PET-OMAD-S (machine-learned potential) predicts that SrTl (space group Pm-3m) has a longitudinal wave speed cL in a polycrystal of 2.367 km s⁻¹, a shear sound speed (polycrystalline) of 1.215 km s⁻¹ and a Debye temperature (elastic) of 126.8 K.

DFT (PBEsol) predicts that Li3Sb (space group Fm-3m) (-0.8% uniaxial strain along [110]) has a GH of 28.02 GPa, a modulus of elasticity (Hill average) of 66.06 GPa, an E_strain of 0.195 meV atom⁻¹, a uniaxial stress σ (positive in tension) of -0.463 GPa and a Poisson's ratio (Voigt–Reuss–Hill average) of 0.179.

DFT (PBEsol) gives RuMoCSi (space group P3m1) a formation energy per atom of -0.02 eV atom⁻¹.

DFT (PBE) predicts that AlBaGe (space group P-6m2) has an electronic DOS in a window of about ±0.2 eV centered on the Fermi energy of 0.539 states/eV per atom and an average Fermi velocity of 4.643 10⁵ m/s.

DFT-LDA predicts that rock-salt strontium sulphide (under uniaxial strain of +2.4% in the [111] direction) has a conduction-band effective mass of 0.39 m₀.

SevenNet-l3i5 (machine-learned potential) predicts that TaNaP2 (space group R-3m) has a GH of 28.22 GPa, a modulus of elasticity (Hill average) of 74.48 GPa, a c11 of 108.3 GPa, a c12 of 45.06 GPa, a c13 of 54.00 GPa and a c33 of 96.77 GPa.

r2SCAN meta-GGA gives AlGaN2 (space group P4/mmm) (under uniaxial strain of -3% in the [001] direction) a cell volume per atom of 8.7 Å^3/atom.

DFT (PBEsol) gives Nb3V (space group Fm-3m) a bulk modulus K of 183 GPa.

DFT (PBEsol) predicts that Cd2MgSe3 (space group P3m1) has a formation energy per atom of -0.78 eV atom⁻¹.

DFT (PBE) predicts that Nb2TaHfN4 (space group P4mm) has a formation energy per atom of -1.17 eV atom⁻¹.

DFT (PBEsol) predicts that Ag4BrCl3 (space group Pm-3m) has a cell volume per atom of 20.9 Å^3/atom.

r2SCAN meta-GGA predicts that B4 zinc(II) oxide (pressure: 8 GPa) has a calculated smallest direct gap of 1.310 eV. In the lab, ZnO (wurtzite, P63mc) at ambient pressure shows a band gap of 3.37 eV.

PBE+D3 predicts that cubic aluminium phosphide ((001) biaxial strain, ε = +1%) (remark: doubtful: the result may have an error that comes from the set-up or the analysis) has a conduction-band effective mass of 0.35 m₀.

GW (G0W0@PBE) predicts that rock-salt lead(II) selenide (space group Fm-3m) (uniaxial ε_[001] = -3%, ε⊥ = 0) has a calculated bandgap of 0.45 eV. In experiments on unstrained PbSe (Fm-3m), the band gap is 0.27 eV (powder, diffuse reflectance).

r2SCAN meta-GGA predicts that B19 IrW (space group Pmma) ((001) biaxial strain, ε = +0.75%) has a cell volume per atom of 15.0 Å^3/atom. Experimentally, unstrained IrW (Pmma) has a volume of 14.78 Å³/atom (diffraction).

GW (G0W0@LDA) predicts that tetragonal PbTiO3 (space group P4mm) has a calculated bandgap of 3.24 eV.

PET-OMAD-S (machine-learned potential) gives zinc silicon nitride (ZnSiN2) (space group R3m) (under biaxial strain of +4.5% in the (11-20) plane, other dimensions fixed) an E_strain of 50.72 meV atom⁻¹ and a direction-averaged in-plane stress σip (positive for tension) of 15.12 GPa.

r2SCAN meta-GGA predicts that Mg3Sb2 (space group P-3m1) (-2% uniaxial strain along [11-20]) has an E_strain of 1.822 meV atom⁻¹ and a uniaxial stress σ (positive in tension) of -1.135 GPa.

rSCAN gives Mo2TaB6 (space group R-3m) (remark: doubtful: the cell and its end members may not have kept one structure) a ΔE_mix vs. P6/mmm TaB2 and P6/mmm MoB2 of -16.76 meV atom⁻¹.

r2SCAN meta-GGA predicts that antifluorite potassium telluride (under uniaxial strain of +2% in the [001] direction) has a calculated bandgap of 2.54 eV.

PET-OMAD-S (machine-learned potential) gives ScZr2B6 (space group R-3m) a bulk modulus K of 212 GPa.

r2SCAN meta-GGA gives SrMg3O4 (space group Pm-3m) a cell volume per atom of 11.9 Å^3/atom.

DFT (PBE) predicts that perovskite potassium tantalum oxide ((001) biaxial strain, ε = -2.4%) has an E_strain of 24.48 meV atom⁻¹ and a direction-averaged in-plane stress σip (positive for tension) of -12.86 GPa.

PBE0@PBE gives CdCSe3 (space group R-3c) a calculated bandgap of 1.68 eV.

DFT (PBE) gives B2 PdCa a bulk modulus K of 55 GPa.

DFT (PBEsol) gives wurtzite MgSe (space group P63mc) a crystallographic density Dx of 3.280 g/cm3, an average nearest-neighbour interatomic distance of 2.569 angstrom, a lattice parameter a of 4.219 angstrom, a unit-cell parameter c of 6.782 angstrom and an average distance from the Se site to its 4 nearest neighbors of 2.571 angstrom. In experiments on it, a = 4.145, c = 6.723 Å (hexagonal). In experiments on MgSe (cubic), the density is 4.2 g/cm³.

WC predicts that In3AlN4 (space group P-43m) has a calculated smallest direct gap of 0.507 eV.

MS2 gives Nb2TiC (space group P6_3/mmc) a calculated bandgap of 0.00 eV.

WC predicts that periclase (magnesia) (under biaxial strain of -3.6% in the (111) plane, other dimensions fixed) has a conduction-band effective mass of 0.37 m₀.

DFT (PBEsol) gives Mo2ZrCN2 (space group P3m1) (on the lattice of Hf2ZrCN2) an electronic DOS in a window of about ±0.2 eV centered on the Fermi energy of 0.635 states/eV per atom, an unscreened plasma energy averaged over polarisation directions of 4.510 eV, an in-plane Drude plasma frequency of 5.085 eV, a c-axis unscreened plasma energy of 3.050 eV, a product of resistivity and electron mean free path, averaged over directions of 9.787 10⁻¹⁶ Ω m² and a ρλ perpendicular to the c-axis of 7.828 10⁻¹⁶ Ω m².

DFT (PBEsol) predicts that 3C-silicon carbide (space group F-43m) (+3.6% shear, axes [001] and [110]) has a calculated bandgap of 1.02 eV. Experimentally, unstrained SiC (F-43m) has a band gap of 2.3 eV.

PET-MAD-S 1.6 (machine-learned potential) gives zinc-blende boron arsenide (under uniaxial strain of -0.75% in the [110] direction) a mean κ_lat (T = 300 K) of 1190 W m-1 K-1 and a κl,avg (300 K, no isotope scattering) of 1351 W m-1 K-1. As measured, unstrained BAs (F-43m) has a thermal conductivity of 1320 W/(m K) (295 K).